First-principles data

DFT (PBEsol) gives Mg substituting for Na in nitratine (NaNO3) (R-3c) (1 in 8) a substitution energy E_sub of -0.10 eV.
hybrid DFT (HSE06) predicts that a Cl_S center in a sheet of HfS2 (1 in 24) has a calculated largest E_g near the Fermi energy of 1.829 eV, a calculated occupied-unoccupied gap of 0.048 eV, a net spin magnetisation per cell of 1 Bohr magnetons and a largest single-site spin moment (m_max) of 0.059 Bohr magnetons.
DFT (PBEsol) gives β-GaAlO3 (100) (11.8 Å film) an ionization potential of 6.91 eV.
DFT (PBEsol) predicts that B1 RbCl has a volume of 35.0 Å³ per atom. When it is measured, the volume is 35.63 Å³/atom (diffraction).
PBE+D3(BJ) gives a Nb_Mo center in 2H-MoS2 (P63/mmc, hexagonal) (1 in 8) a substitution energy E_sub of -0.47 eV.
DFT (r2SCAN) predicts that CuAl2-type Fe2B has a DOS within ~0.4 eV of E_F of 0.470 states/eV per atom, a spin polarization P close to the Fermi level of -45.20 % and a largest single-site spin moment (m_max) of 2.442 Bohr magnetons. In the lab, it shows an ordered moment of 1.9 μB (tetragonal CuAl2-type, for Fe).
PET-OMat-S+D3(BJ) (machine-learned potential) predicts that Al substituting for Pb in TiPb2S6 (P-3m1) (1 in 8) has a substitution energy E_sub of -2.06 eV.
rev-vdW-DF2 gives Sb substituting for Se in Te5Se (C2) (1 in 6) a calculated occupied-unoccupied gap of 0.000 eV.
PBE+D3(BJ) gives a two-dimensional crystal of 1T-SnSSe (4 layers) (remark: doubtful) an ionization potential of 5.50 eV.
DFT (PBE) predicts that a neutral O interstitial in TeSe (C2) (36-atom cell) has a calculated largest E_g near the Fermi energy of 0.442 eV and a calculated occupied-unoccupied gap of 0.442 eV. As measured, undoped Se0.5Te0.5 (alloy, P3121) has an optical gap of 0.75 eV (approximate, nominal composition, optical absorption).
DFT (PBE) predicts that Ta5NbN3 (Cm, monoclinic) has a density of 14.21 g/cm^3, a nearest-neighbor distance averaged over all atoms of 2.157 Å, a cell length a of 5.307 Å, a b lattice parameter of 9.220 Å, a lattice parameter c of 4.965 Å and a lattice parameter β (conventional cell) of 90.01 deg.
DFT (PBE) gives CaMnSi (100) (P4/nmm, tetragonal) (9.7 Å film) a calculated band gap of 0.00 eV.